Compound  Space group  System  Method  Remark  Result  experimental value
zinc-blende InAs  F-43m  (110) surface, 8.6 Å film  DFT (PBEsol)  -  theoretical smallest direct gap 0.837 eV  bulk InAs (zincblende, F-43m): band gap = 0.35 eV (300 K)
SnCuO2  No. 8  ultrathin sheet, 1 layer  MACE-MPA-0 (machine-learned potential)  doubtful: it includes the strain energy of another functional's geometry  energy of formation -0.91 eV per atom  -
In2Ga2AlAs5  No. 8  neutral In-on-Ga antisite defect (site 2 of 2), 30-atom cell  PBE+D3(BJ)  -  theoretical gap between filled and empty levels 0.000 eV  -
MgMn4O6  No. 2  neutral interstitial O, 33-atom cell  DFT (PBEsol)  -  largest shift of a host atom 1.260 Å  -
RuCoSi2  -  (001) surface slab, about 9 Å thick  DFT (PBEsol)  -  theoretical band gap 0.00 eV  -
ThIr2Si2  No. 129  neutral vacancy on the Ir sublattice (4-fold site), 30-atom cell, from the pure elements  DFT (r2SCAN)  -  defect formation energy 2.69 eV  -
SrTe2O6  No. 63  -  PBEsol+D3  doubtful: it includes the strain energy of another functional's geometry  energy of formation -1.64 eV per atom  -
B3 zinc oxide  -  neutral interstitial Zn, 32-atom cell, O-rich  MACE-MPA-0+D3(BJ) (machine-learned potential)  -  defect formation energy 6.30 eV  -
Ni3Sn2Sb2  No. 12  -  DFT (PBE)  -  shortest distance between two atoms 2.540 Å  -
HfZrC2  No. 166  -  DFT (PBEsol)  -  lattice constant a 3.280 Å; lattice constant c 32.14 Å  -
HfSn3S8  No. 166  substitutional Bi on the S site (next to 3 Sn), 1 in 32  DFT (r2SCAN)  -  lattice constant a 7.399 Å; lattice constant c 18.51 Å; mean distance from the doped site to its 3 nearest neighbours 2.593 Å; change in volume per atom 3.011 %  -
indium(I) chloride (InCl)  No. 63  (001) surface plane, 11.2 Å film  HSE06@PBE  -  theoretical smallest direct gap 2.492 eV  -
MgZnO2(10-10) slab  No. 166  5.3 Å film  HSE06@PBE  -  theoretical band gap 2.66 eV  MgZnO2 (alloy, P63mc): band gap = 4.5 eV (film)
zinc-blende gallium phosphide  No. 216  -  DFT (PBE)  -  mean electronic relative permittivity 10.68; long-wavelength refractive index (mean over directions) 3.268; birefringence (extraordinary less ordinary index) 0.000  electronic permittivity = 9.08, refractive index = 3.0379 (at 2000 nm, minimum deviation in a prism)
MgCdS2  No. 156  substitutional Te on the S site (next to 1 Cd and 3 Mg), 1 in 18  vdW-DF2  doubtful: it includes the strain energy of another functional's geometry  substitution energy 1.64 eV  -
Bi4S3Te3  Cm  (010) surface, 4.2 Å film  MACE-MPA-0 (machine-learned potential)  -  surface energy 0.23 J/m²  -